Calculations on the Li2Ba2CS (11-20) surface [No. 187] (slab thickness = 8.3 Å) with PBE0@PBE yield an electron affinity of 1.9 eV.

With GGA-PBE, we obtain for the wurtzite lithium bromide (10-10) surface (slab thickness = 3.6 Å) an electron affinity of 1.9 eV.

Calculations on the β-mercuric sulfide (110) surface [No. 216] (slab thickness = 10.4 Å) with GGA-PBEsol yield an electron affinity of 5.0 eV.

With DFT-LDA, we obtain for the Al2CS (11-20) surface [No. 156] (slab thickness = 3.5 Å) an electron affinity of 3.8 eV.

Calculations on the (11-20) surface of Al3As2Sb [P3m1] (10.3 Å film) with HSE06@PBE yield an electron affinity of 4.3 eV.

Calculations on a nanosheet of Janus SnSSe [No. 156] (4-layer) with DFT-LDA (remark: doubtful) yield an electron affinity of 5.9 eV.

Calculations on a nanosheet of Pt3S2Se4 [No. 12] (2-layer) with DFT-LDA yield an electron affinity of 4.9 eV.

With GGA-PBEsol, we obtain for the Hf2PbSrO6 (100) surface [No. 121] (slab thickness = 5.7 Å) an electron affinity of 1.4 eV.

With MS2, we obtain for the chalcopyrite copper gallium selenide (110) surface [No. 122] (slab thickness = 7.9 Å) an electron affinity of 3.9 eV. In experiments on CuGaSe2 (I-42d), the electron affinity is 4 eV.

Calculations on the Zr3HfO8 (001) surface [No. 71] (slab thickness = 10.4 Å) with GGA-PBE yield an electron affinity of 4.2 eV.

Calculations on the (11-20) surface of Mg2SSe [R3m] (14.2 Å film) with r2SCAN meta-GGA yield an electron affinity of 2.9 eV.

Calculations on a nanosheet of MoW2Te2S2Se2 with revTPSS yield an electron affinity of 3.6 eV.

Calculations on a nanosheet of GaInSe2 [No. 8] (2-layer) with PBE+D3(BJ) (remark: doubtful) yield an electron affinity of 4.4 eV.

With GGA-PBEsol, we obtain for the (001) surface plane of lutetium niobate (LuNbO4) [No. 13] (slab thickness = 5.2 Å) an electron affinity of 3.4 eV.

With GGA-PBEsol, we obtain for the (001) surface plane of open-framework silicon (Si24) [No. 63] (12.8 Å thick hydrogen-passivated film) an electron affinity of 3.9 eV.

With rev-vdW-DF2, we obtain for a nanosheet of alpha-tin(II) sulfide [No. 62] (1 ML) an electron affinity of 3.3 eV. When SnS (Pnma) is measured, the electron affinity is 3.65 eV (single crystal, 300 K, XPS and IPES).

With r2SCAN+rVV10, we obtain for the In2Cu3ScO6 (010) surface [No. 12] (slab thickness = 4.9 Å) an electron affinity of 3.7 eV.

Calculations on the Ge2STe (010) surface [No. 8] (slab thickness = 8.0 Å) with DFT-LDA yield an electron affinity of 4.3 eV.

Calculations on the chalcopyrite silver indium telluride (110) surface (slab thickness = 4.5 Å) with HSE06@PBE yield an electron affinity of 3.6 eV.

With r2SCAN meta-GGA, we obtain for a nanosheet of orthorhombic germanium monosulfide (3-layer) an electron affinity of 3.5 eV. In experiments on GeS (Pnma), the electron affinity is 4.11 eV (photoemission ionisation energy minus band gap).

Calculations on the Ga2NP (11-20) surface [No. 160] (slab thickness = 3.5 Å) with DFT-LDA yield an electron affinity of 3.6 eV.

Calculations on a sheet of WMoO4 with GGA-PBEsol yield an electron affinity of 5.4 eV.

Calculations on the 2H-zinc(II) selenide (10-10) surface (slab thickness = 13.8 Å) with DFT-LDA yield an electron affinity of 4.1 eV. In the lab, ZnSe (F-43m) shows an electron affinity of 4.09 eV (approximate value).

Calculations on the (001) surface plane of hübnerite (manganese(II) tungstate) (slab thickness = 10.0 Å) with GGA-PBEsol yield an electron affinity of 4.5 eV.